C4H9N5 (C2/c): theory against experiment

Volume: lab: 8.69 Å³/atom (150 K, diffraction) | calculated: r2SCAN+D3(BJ) 8.439 Å³/atom; HSE06+D3 8.534 Å³/atom; PET-MAD-S 1.6+D3(BJ) (machine-learned potential) 8.563 Å³/atom; rVV10 8.507 Å³/atom; optB88-vdW 8.397 Å³/atom